Crystal  Symmetry  Theory  Calculated energy gap [eV]  observed
NpIBr3  Pmma  r2SCAN+rVV10  0.84  -
C12H14ClN5O4  P-1  HSE06  3.82  -
RbCd2F5  Immm  HSE06  5.53  -
Ba2GeSb2  P21/c  HSE06  0.68  -
Ag5SbSe5  C2/m  HSE06  0.00  -
Ba2Ca2BiSbN  I4mm  r2SCAN+rVV10  0.00  -
Sr2MnCrO6  Fm-3m  r2SCAN+U  0.00  -
AgBiSe2  I41/amd  HSE06  0.39  AgBiSe2 (P-3m1): band gap = 0.6 eV (at an unstated temperature)
Cs2Pb2ICl5  Amm2  HSE06  2.75  -
CsK3Ag2As2  Pm  HSE06  1.65  -
Rb3Ce2ThSe6  C2/m  r2SCAN+rVV10  0.00  -
Hf4BiAsP2  P-6m2  r2SCAN  0.00  -
V3O7(OH)  P21/m  HSE06  3.38  -
Hf3ZrSn2C2  P3m1  HSE06  0.00  -
SrMnP2O7  P21/c  HSE06  5.44  -
Y3Rh9Ga3Si2  P-62m  r2SCAN  0.00  -
TiV4Mo5  P4/mmm  r2SCAN  0.00  -
ordered Ni3Ga0.5Al1.5  P21/m  r2SCAN  0.00  -
NaTl4Np3S8  R-3m  r2SCAN+rVV10  0.00  -
Ge2ON2  Cc  HSE06  4.07  -
Sr4CoIr3O12  P-1  HSE06  0.68  -
ordered Mg0.2Zn0.8O  P3m1  r2SCAN  1.46  Mg0.2Zn0.8O (wurtzite, P63mc): band gap = 3.58 eV (film, 300 K, UV-Vis transmittance and reflectance)
TaSeCl  P21/m  HSE06  0.23  -
Na3Rh3PuS8  R-3m  HSE06  1.69  -
NaLiCoO3  C2/c  HSE06  2.27  -
Ag3ThBr8  R-3m  HSE06  0.00  -
Mg3PdPt2In3  P-62m  r2SCAN  0.00  -
C7H10O5  P1  HSE06  6.63  -
Cs2Co3ScF12  P-1  HSE06  1.42  -
K4CeY3S8  R-3m  HSE06  2.84  -
AgScS2  R3m  HSE06  2.42  -
Fr2ZnF6  Fm-3m  HSE06  2.08  -